DFT results

HSE06@PBE predicts that the (11-20) surface of MgZn3S2Se2 (space group P3m1) (7.8 Å film) has an electron affinity (EA) of 3.20 eV.
DFT-PBE predicts that a (010) slab of SnGeSiN4 (space group P2_1/m, No. 11) (7.8 Å film) has an electron affinity (EA) of 5.39 eV.
rVV10 predicts that a neutral missing sulfur atom (v_S) (site 3 of 4) in PtZr3S4Te4 (space group Pm, No. 6) (24-atom cell) has an electronic density of states near the Fermi level (within about 0.4 eV) of 0.385 states/eV per atom.
DFT-PBE gives Ta substituting for Ir in IrO2 (space group P42/mnm) (1 in 8) an electronic density of states near the Fermi level (within about 0.4 eV) of 0.403 states/eV per atom.
DFT-PBE predicts that Pb2Cs2I5Br (space group I4/mmm, No. 139) (remark: doubtful: the cell and its end members may not have kept one structure) has an alloy formation enthalpy from the Pm-3m parent compounds CsPbBr3 and CsPbI3 of 2.523 meV atom⁻¹.
PBE+D3(BJ) predicts that a 2D sheet of Sb2SSeTe (space group R3m, No. 160) (1 layer) (remark: doubtful) has an electron affinity (EA) of 4.89 eV.
Measurements on GaLiSe2 (Pna21) find a band gap of 3.66 eV (at 80 K, from the optical absorption edge, on a single crystal). r2SCAN+D3(BJ) predicts that a (11-20) slab of GaLiSe2 (space group R3m, No. 160) (8.1 Å film) has a calculated Eg^dir of 1.708 eV.
DFT-r2SCAN gives Cd3Nb2Sb4 (space group P-43m, No. 215) an electronic density of states near the Fermi level (within about 0.4 eV) of 0.673 states/eV per atom.
r2SCAN+D3(BJ) predicts that a neutral missing gallium atom (v_Ga) in D019 GaTi3 (24-atom cell, Ti-rich) has a formation energy E_f of 3.00 eV.
PET-OMat-S (machine-learned potential) predicts that a (11-20) slab of GaInAsSb (space group P3m1, No. 156) (4.3 Å film) has a surface energy per unit area of 0.25 J/m^2.
Experimentally, NaI (Fm-3m) has an ionisation energy of 7.3 eV (photoemission threshold). DFT-r2SCAN predicts that a (110) slab of NaI (space group Fm-3m, No. 225) (6.8 Å film) has an ionization potential of 5.69 eV.
DFT-PBE predicts that Al3RhRu2 (space group P-3m1, No. 164) has a mean atomic volume of 13.5 Å³/atom.
DFT (LDA) predicts that MnBi2Se2Te2 (space group P1) has a maximum spin magnetic moment on a single atom of 4.411 Bohr magnetons.
DFT-PBE gives lanthanum incorporated on the titanium sublattice (La_Ti) in perovskite AlTi3C (1 in 24) (remark: doubtful: it includes the strain energy of another functional's geometry) a substitutional energy of 3.51 eV.
DFT-PBEsol gives scandium incorporated on the vanadium sublattice (Sc_V) in a sheet of V2CO2 (1 in 8) an a-axis length of 3.108 Å, a distance between the outermost atomic planes of 4.354 Å, a ⟨d⟩ from the doped site to its 4 NNs of 2.072 Å and an areal strain based on area per atom of 2.937 %.
optB88-vdW predicts that V substituting for Mo in W3MoS8 (space group P-6m2) (1 in 4) (remark: doubtful: it includes the strain energy of another functional's geometry) has a substitutional energy of 0.01 eV.
DFT-PBEsol gives HfGeSi4N8 (space group Pm, No. 6) a calculated electronic band gap of 2.76 eV.
In experiments on ScN (Fm-3m), the bulk modulus is 221 GPa (powder, synchrotron XRD in a diamond anvil cell to 53.9 GPa). PET-MAD-S 1.6 (machine-learned potential) predicts that cubic ScN has a K0 of 202 GPa.
DFT-PBE predicts that a (100) slab of Pd2PbAs2 (space group P4/nmm, No. 129) (8.8 Å film) has a mean nearest-neighbour (NN) spacing of 2.628 Å, an extent of the slab's atomic coordinates along the surface normal of 6.943 Å and a shortest interatomic distance of 2.510 Å.
DFT-r2SCAN gives a substitutional zinc impurity at the boron site in orthorhombic B1 F4 Rb1 (space group Cmcm) (1 in 6) a total spin magnetic moment of the cell of 1 Bohr magnetons and a maximum spin magnetic moment on a single atom of 0.272 Bohr magnetons.
DFT-r2SCAN predicts that a 2D sheet of β-TeO2 (1 layer) (remark: doubtful: it includes the strain energy of another functional's geometry) has an enthalpy of formation of -1.08 eV per atom.
rev-vdW-DF2 predicts that a 2D sheet of Sn2SSe (space group P2_1/m, No. 11) (2 layers) has a mean nearest-neighbour (NN) spacing of 2.690 Å, a distance between the outermost atomic planes of 19.91 Å and an average interlayer spacing of 11.44 Å.
vdW-DF-cx gives a neutral missing sulfur atom (v_S) in Ge2STe (space group Cm, No. 8) (36-atom cell, from the pure elements) (remark: doubtful: it includes the strain energy of another functional's geometry) a formation energy E_f of 2.41 eV.
DFT (LDA) gives a (001) slab of WPbS4 (space group I4_1/a, No. 88) (7.8 Å film) an ionization potential of 6.05 eV.
Measurements on bulk ZrSe2 (1T, P-3m1) find a band gap of 1.1 eV. HSE06@PBE gives a (100) slab of ZrSe2 (space group Pca2_1, No. 29) (13.3 Å film) a calculated electronic band gap of 1.65 eV.
HSE06@PBE predicts that a (001) slab of alpha-cristobalite GeO2 (7.3 Å film) has an electron affinity (EA) of 5.77 eV.
PET-OMat-S+D3(BJ) (machine-learned potential) predicts that ZnSnSe2 (space group R3m, No. 160) has a Hill-averaged shear modulus GH of 15.17 GPa, a modulus of elasticity (Hill average) of 38.45 GPa, a second-order elastic constant C11 of 66.60 GPa, a second-order elastic constant C12 of 24.48 GPa, a second-order elastic constant C13 of 10.21 GPa and a second-order elastic constant C33 of 38.79 GPa.
PET-MAD-S 1.6 (machine-learned potential) predicts that a neutral missing aluminum atom (v_Al) (4-fold site) in Al4Ba (space group I4/mmm, No. 139) (25-atom cell, Ba-rich) has a formation energy E_f of 0.94 eV.
DFT (LDA) gives zinc incorporated on the aluminum sublattice (Zn_Al) in CuAl2 (space group P-3m1, No. 164) (25% Zn) an electronic density of states near the Fermi level (within about 0.4 eV) of 0.304 states/eV per atom.
DFT (LDA) predicts that a sheet of alpha-MoCl3 (space group C2/m) (2 layers) (remark: doubtful) has a vacuum work function of 5.32 eV.
DFT-r2SCAN predicts that a (001)-oriented film of MoW (about 10 Å thick ({211} on the underlying cubic axes), with V for the outermost W) has a calculated electronic band gap of 0.00 eV.
AM05 gives a neutral missing antimony atom (v_Sb) in Mn2Na2AsSb (space group P4mm, No. 99) (24-atom cell) (remark: doubtful) a total spin magnetic moment of the cell of 0.296 Bohr magnetons and a maximum spin magnetic moment on a single atom of 3.646 Bohr magnetons.